Task: estimate the PET-OMat-S (machine-learned potential) result for PbSiGe2 (P3m1, trigonal).
Answer: compression modulus 47 GPa

Task: estimate the MACE-MPA-0 (machine-learned potential) result for SnSrHf2O6 (Pmm2, orthorhombic).
Answer: compression modulus 138 GPa

Q: What does MACE-MPA-0 (machine-learned potential) give for TaWNb (Amm2)?
A: The compression modulus is 239 GPa.

Q: What does PET-MAD-S 1.6 (machine-learned potential) give for Ti4W3IrSi8 (Pm, monoclinic) (remark: doubtful: it relaxed to a cell whose proportions differ from the given one's by over 8%)?
A: The compression modulus is 175 GPa.

Task: estimate the EAM (force field) result for Cu2AgAl2 (R-3m).
Answer: compression modulus 108 GPa

Q: What does MACE-MPA-0 (machine-learned potential) give for HfTa8AlC6 (P-6m2, hexagonal)?
A: The compression modulus is 269 GPa.

Q: What does PET-OMat-S (machine-learned potential) give for IrCuAl2 (P4/mmm)?
A: The compression modulus is 159 GPa.

Task: estimate the PBE+D3(BJ) result for ZnSiN2 (R3m).
Answer: compression modulus 180 GPa

Q: What does MACE-MPA-0 (machine-learned potential) give for Ag4PdNiSn2 (Pm, monoclinic)?
A: The compression modulus is 83 GPa.

Q: What does MACE-MPA-0 (machine-learned potential) give for HfNb5N6 (P-31m, trigonal)?
A: The compression modulus is 362 GPa.

Task: estimate the PBEsol result for alpha-quartz SiO2.
Answer: compression modulus 33 GPa
Measurements on it find a bulk modulus of 37.8 GPa (quartz).

Task: estimate the PBE result for bcc Ta.
Answer: compression modulus 196 GPa
In the lab, it shows a bulk modulus of 196.3 GPa (bcc, polycrystal, 298 K).

Task: estimate the PBEsol result for chalcopyrite MgSnAs2.
Answer: compression modulus 51 GPa

Q: What does PET-OMat-S (machine-learned potential) give for GaAl2Sb3 (I-4m2, tetragonal)?
A: The compression modulus is 48 GPa.

Q: What does PBEsol give for MgCdZn4O6 (Cm, monoclinic)?
A: The compression modulus is 132 GPa.

Task: estimate the PBEsol result for Zn6S5Te (P3m1, trigonal).
Answer: compression modulus 72 GPa

Task: estimate the SevenNet-l3i5 (machine-learned potential) result for Hg2MgSeTe2 (I-4m2).
Answer: compression modulus 36 GPa

Task: estimate the PBE result for Ti3W3Al2C4 (P-3m1).
Answer: compression modulus 207 GPa

Q: What does PBE give for Sc4Al3Ru (Im-3m, cubic)?
A: The compression modulus is 93 GPa.

Task: estimate the PET-OMat-S (machine-learned potential) result for ordered NiSi0.75Ge0.25 (Pm, monoclinic).
Answer: compression modulus 156 GPa

Q: What does MACE-MPA-0 (machine-learned potential) give for GeNbCSn (Pmm2) (remark: doubtful: it relaxed to a cell whose proportions differ from the given one's by over 8%)?
A: The compression modulus is 72 GPa.

Task: estimate the MACE-MPA-0 (machine-learned potential) result for ordered Ta1.5Nb1.5Si2 (Amm2, orthorhombic).
Answer: compression modulus 233 GPa

Task: estimate the PBE result for cubic perovskite PbTiO3 (relaxed from Pmmm).
Answer: compression modulus 172 GPa
In the lab, PbTiO3 (P4mm) shows a bulk modulus of 81.56 GPa.

Task: estimate the PBE+U result for cubic perovskite CsCaF3 (Pm-3m).
Answer: compression modulus 47 GPa
As measured, it has a bulk modulus of 50.9 GPa (from measured elastic constants).

Q: What does r2SCAN+D3(BJ) give for SnGeS2Se2 (Pm)?
A: The compression modulus is 36 GPa.

Task: estimate the PBEsol result for ordered GaSb0.25As0.75 (P-43m, cubic) (constrained to the In4SbAs3 lattice).
Answer: compression modulus 19 GPa

Task: estimate the PET-MAD-S 1.6 (machine-learned potential) result for Na2Mg2CS (P4mm, tetragonal).
Answer: compression modulus 45 GPa

Q: What does BLYP give for Mg3ZnN (Pm-3m, cubic)?
A: The compression modulus is 74 GPa.

Task: estimate the PET-MAD-S 1.6 (machine-learned potential) result for CuGaAsF (I212121, orthorhombic).
Answer: compression modulus 19 GPa

Task: estimate the PET-OMAD-S (machine-learned potential) result for SiGe (P-3m1).
Answer: compression modulus 76 GPa

Task: estimate the PET-OMat-S (machine-learned potential) result for ordered Sn0.25Ge0.5Si0.25O2 (Cmm2, orthorhombic).
Answer: compression modulus 205 GPa

Task: estimate the PET-MAD-S 1.6 (machine-learned potential) result for Na2MgHg (P63/mmc).
Answer: compression modulus 21 GPa